When SnPd<sub>4</sub> (space group #43) is calculated with MACE-MPA-0 (machine-learned potential) (remark: without LO-TO splitting), the highest optical phonon frequency at Γ is 193 cm-1.

When a (10-10) slab of Bi<sub>2</sub>AgPt (space group #164) (11.5-Å-thick slab) is calculated with LDA (remark: doubtful: it includes the strain energy of another functional's geometry), the E<sub>surf</sub> is 0.80 J m-2.

We ran PET-MAD-S 1.6 (machine-learned potential) on SnPb<sub>4</sub>Se<sub>4</sub>Te (space group #166) and found that its bulk modulus B<sub>0</sub> is 45 GPa.

We ran PBEsol on a neutral Kr interstitial in SrRuIrO6 (space group P312) (27-atom cell, from the pure elements) and found that its formation energy E<sub>f</sub> is 4.23 eV.

We ran r²SCAN on a (110) slab of GaNi<sub>2</sub>Zr<sub>2</sub>Sb (space group #122) (6.3-Å-thick slab) and found that its E<sub>surf</sub> is 1.96 J m-2.

We ran r²SCAN on a (100) slab of Zn<sub>2</sub>CdSTe<sub>2</sub> (space group #119) (8.4-Å-thick slab) and found that its ionization potential (IP) is 5.37 eV.

We ran HSE06 on Pt2SeSO8 (space group No. 38) and found that its computed energy gap is 1.62 eV.

When a neutral Va<sub>Sn</sub> center (site 2 of 2) in Sn<sub>5</sub>InY<sub>8</sub> (space group #82) (28-atom simulation cell, with respect to the elemental phases) is calculated with PBEsol, the formation energy E<sub>f</sub> is 2.88 eV.

When a (11-20) slab of Al<sub>4</sub>AgYGe<sub>2</sub> (space group #166) (10.5-Å-thick slab) is calculated with PBEsol, the E<sub>surf</sub> is 1.09 J m-2.

We ran HSE12s on a (10-10) slab of AlAu<sub>5</sub> (space group #189) (12.9-Å-thick slab) and found that its density of states N(E) averaged over approximately E<sub>F</sub> ± 0.2 eV is 0.273 states/eV per atom.

When a neutral Va<sub>Y</sub> center in Zn<sub>3</sub>PtRhIrY<sub>3</sub> (space group #143) (27-atom simulation cell, with respect to the elemental phases) is calculated with r²SCAN+SOC (remark: doubtful: it includes the strain energy of another functional's geometry), the formation energy E<sub>f</sub> is 3.89 eV.

When a (110) slab of InAuMg (space group #216) (4.5-Å-thick slab) is calculated with r²SCAN, the density of states N(E) averaged over approximately E<sub>F</sub> ± 0.2 eV is 0.628 states/eV per atom.

We ran r²SCAN+SOC on the (10-11) surface of Pt2Ag3 (space group R-3m) (9.6 Å film) (remark: doubtful: it includes the strain energy of another functional's geometry) and found that its E<sub>surf</sub> is 1.44 J m-2.

We ran r²SCAN+D3(BJ) on a two-dimensional crystal of Ga<sub>3</sub>In<sub>5</sub>Te<sub>4</sub>Se<sub>4</sub> (space group #8) (1L) (remark: doubtful) and found that its electron affinity is 4.17 eV.

When a Sc<sub>Ca</sub> center in Pd<sub>4</sub>CaP<sub>2</sub> (space group #136) (site fraction 1/4) is calculated with r²SCAN+SOC, the density of states N(E) averaged over approximately E<sub>F</sub> ± 0.4 eV is 0.509 states/eV per atom.

When a (11-20) slab of Al<sub>2</sub>MoNb<sub>3</sub>C<sub>2</sub> (space group #156) (4.6-Å-thick slab) is calculated with r²SCAN, the vacuum work function is 3.64 eV.

When Fe<sub>2</sub>SrOS<sub>2</sub> (space group #59) is calculated with rev-vdW-DF2 (remark: not the ground state), the density of states N(E) averaged over approximately E<sub>F</sub> ± 0.4 eV is 0.662 states/eV per atom, the spin polarization around the Fermi energy is -26.99 % and the max. atomic spin moment m<sub>s</sub> is 3.294 Bohr magnetons. Experiment gives it an ordered moment of 3.3 μB (for Fe, 10 K, neutron powder diffraction).

We ran PBEsol on a neutral Va<sub>Mg</sub> center in Zn<sub>2</sub>MgTe<sub>3</sub> (space group #36) (24 atoms per supercell) (remark: doubtful: it relaxed to a cell whose proportions differ from the given one's by over 8%) and found that its total magnetic moment per cell is 0.247 Bohr magnetons and its max. atomic spin moment m<sub>s</sub> is 0.064 Bohr magnetons.

When a sheet of Ag2RhCl6 (space group R-3) (2 layers) is calculated with BEEF-vdW, the vacuum work function is 7.08 eV.

When CuCo<sub>3</sub> (space group #123) is calculated with PBEsol, the magnetic moment is 1.20 μB per atom.

When a neutral H<sub>i</sub> center in Mn<sub>5</sub>BGe<sub>3</sub> (space group #193) (36 atoms per supercell) is calculated with PBEsol+DMFT, the largest long-lived d-shell local moment in the paramagnetic state is 2.086 Bohr magnetons and the largest instantaneous d-shell moment m<sub>inst</sub> is 2.691 Bohr magnetons.

When CaH4O2Br2 (space group C2/m) is calculated with MACE-MPA-0 (machine-learned potential) (remark: doubtful), the average volume per atom is 19.4 Å³/atom.

When Ag<sub>2</sub>CoY<sub>8</sub> (space group #12) is calculated with PBEsol, the ΔH<sub>f</sub> is -0.13 eV per atom.

When an As<sub>Se</sub> center (site 3 of 3) in PdTa<sub>2</sub>Se<sub>6</sub> (space group #12) (site fraction 1/30) is calculated with rVV10, the ΔE<sub>sub</sub> is 1.26 eV.

When a neutral Va<sub>P</sub> center in Al<sub>2</sub>GaInP<sub>4</sub> (space group #82) (32-atom simulation cell, with respect to the elemental phases) is calculated with r²SCAN+D3(BJ), the formation energy E<sub>f</sub> is 3.80 eV.

We ran r²SCAN+D3(BJ) on a two-dimensional crystal of Sn<sub>2</sub>HfSe<sub>6</sub> (space group #162) (N = 2 layers) (remark: doubtful: two programs disagree under rev-vdW-DF2) and found that its energy of cleavage is 0.30 J m-2.

We ran PBEsol on CuInCrS4 (space group Imma) and found that its density of states N(E) averaged over approximately E<sub>F</sub> ± 0.4 eV is 0.560 states/eV per atom, its spin polarization around the Fermi energy is 52.21 % and its max. atomic spin moment m<sub>s</sub> is 2.450 Bohr magnetons.

We ran HSE06+D3 on ZrPtSSe3 (space group Cm) and found that its average layer-to-layer distance is 6.253 angstrom.

We ran r²SCAN on the (0001) surface of hexagonal LaBr3 (space group P63/m) (15.6 Å film) and found that its E<sub>surf</sub> is 0.33 J m-2.

When a (100) slab of Ni<sub>2</sub>Co<sub>3</sub>Fe<sub>2</sub> (space group #12) (11.5-Å-thick slab) is calculated with PBEsol, the vacuum work function is 4.28 eV.

When In3VO4 (space group Imm2) is calculated with MS1, the hole effective mass (harmonic mean over directions) is 0.373 mₑ.

When Te replacing Se (next to 3 Cr and 1 Cu) in tetragonal Cr4CuSnSe8 (space group No. 119) (1 in every 16 substituted) is calculated with PBEsol, the a is 7.484 angstrom, the c lattice constant is 10.59 angstrom, the average distance from the dopant site to its 4 nearest neighbors is 2.629 angstrom and the relative change in volume per atom is 1.351 %.